Calculated properties

According to a learned potential, harmonic, on a structure that the potential relaxed and DFT didn't, LaAg₈In₄ [I4/mcm, tetragonal] (element: La) has a lowest optical phonon at Γ (negative if imaginary) by a learned potential of 41 cm⁻¹, a highest phonon at Γ without the LO shift by a learned potential of 201 cm⁻¹, a lowest phonon among the waves that double the cell (negative if imaginary) by a learned potential of 30 cm⁻¹, a most imaginary phonon (negative, or 0 if there is none) by a learned potential of 0 cm⁻¹, a top of the phonon spectrum by a learned potential of 201 cm⁻¹ and a mean phonon frequency by a learned potential of 106 cm⁻¹. According to HSE06, CuCdGaS₃ [Cm, monoclinic] has a theoretical band gap of 1.4 eV. At the r²SCAN, quasi-harmonic to first order level, Li6BeO4 [C2/c] shows a mean linear thermal expansion at 300 K by r2SCAN of 23.5 10⁻⁶/K, a mean Grüneisen parameter at 300 K by r2SCAN of 1.60 and a thermal pressure coefficient at 300 K by r2SCAN of 5.57 MPa/K. According to perturbation theory (r²SCAN), Co2Si-type Sr₂Ge has an electronic permittivity, as AMSET was given it of 12.8. At the Boltzmann equation in r²SCAN+U level, AgCuO2 [C2/m] (remark: without scattering by electrons) shows a ratio of the best direction's lattice thermal conductivity to the worst's at 300 K by the Boltzmann equation in r2SCAN+U of 16.07, a lattice thermal conductivity in its worst direction at 300 K by the Boltzmann equation in r2SCAN+U of 1.58 W/(m K) and a mean lattice thermal conductivity at 300 K by the Boltzmann equation in r2SCAN+U of 11.10 W/(m K). According to r2SCAN, YScH [P6₃/mmc, hexagonal] has a root-mean-square Fermi velocity of 2.84 10⁵ m/s, a plasma frequency along a of 3.00 eV, a plasma frequency along b of 3.00 eV and a plasma frequency along c of 2.11 eV. At the r2SCAN level, Tl₂InSbSe₄ [R3̄m, rhombohedral] (remark: without LO-TO splitting) shows a highest zone-center phonon frequency of 194 cm-1. At the r2SCAN level, Mg2Ga2O5 [C2/m] shows a bulk modulus of 171 GPa. At the r²SCAN+rVV10 level, the (01-15) surface of Po2Te3 [R-3m] shows a work function of 4.7 eV. According to r²SCAN+rVV10, Cd₂AuInTe₄ [Pmn2₁, orthorhombic] has a formation energy of -0.4 eV/atom. At the r²SCAN with the gap of HSE06, with independent particles level, ullmannite-type BiIrSe shows a film's extinction coefficient k at 365 nm of 2.69 and a film's refractive index n at 365 nm of 3.62. According to r2SCAN, SrAg₂SiSe₄ [Ama2, orthorhombic] has a formation energy of -0.9 eV/atom. According to G0W0@r²SCAN, with spin-orbit coupling where it matters, at 300 K, Pd₂SnS₆ [P3̄m1, trigonal] has a density-of-states mass of the electrons by G0W0 of 3.00 mₑ. According to r²SCAN+U, delafossite CuScO2 [R-3m] has a strongest Raman line above 50 cm⁻¹ of 392 cm⁻¹, a scattering efficiency of the strongest Raman line above 50 cm⁻¹ of 182.0 10⁻⁹ per cm and steradian, a scattering efficiency of all the Raman lines above 50 cm⁻¹, longitudinal ones aside of 295.7 10⁻⁹ per cm and steradian, a share of the strongest Raman line in the spectrum's area of 62 % and a highest vibration at Γ, without the longitudinal shift of 693 cm⁻¹. At the r²SCAN+U level, La₃Ni₂O₇ [P2₁/m, monoclinic] shows a bulk modulus of 151 GPa. Experimentally, La3Ni2O7 (bilayer Ruddlesden-Popper (2222), Cmcm) has a bulk modulus of 143.6 GPa (single crystal, high-pressure single-crystal XRD). At the PBEsol level, the (111) facet of orthorhombic CrB (treated as non-magnetic) shows a surface energy of 3.1 J/m2. According to r²SCAN+rVV10, Ag₃PSe₄ [Cm, monoclinic] (treated as non-magnetic) has a density of 5.83 g/cm³ and a cohesive energy of 3.11 eV/atom. According to r2SCAN, the (001) facet of Ba₂Sc₂SnS₆ [P1̄, triclinic] (remark: may be polar) has a surface energy of 0.5 J/m2. According to r2SCAN, the (321) facet of TlGaTe₂ [I4/mcm, tetragonal] has a surface energy of 0.2 J/m2. At the r2SCAN level, Mg2SnO4 [Pbam] shows a net magnetic moment of 0.0 μB/atom. At the r2SCAN level, Ge2TeSe2 [P4/nmm] shows a width of the hyperbolic range of photon energy of 0.53 eV, a chroma C* of 4, a lightness L* of 82, a redness a* of -4, a yellowness b* of 1 and a least plasma energy over polarisations of 0.73 eV. According to r²SCAN+rVV10, Ag₂GaAlSe₄ [I4̄, tetragonal] has a volume of 24 Å³/atom. At the HSE06 level, BaSrInSbO₆ [P2₁, monoclinic] shows a formation energy of -2.2 eV/atom. According to r2SCAN, andalusite (Al₂SiO₅) has a density of 3.15 g/cm³, an energy above competing phases of -5 meV/atom and a cohesive energy of 6.46 eV/atom. As measured, it has a density of 3.1 g/cm³ (andalusite).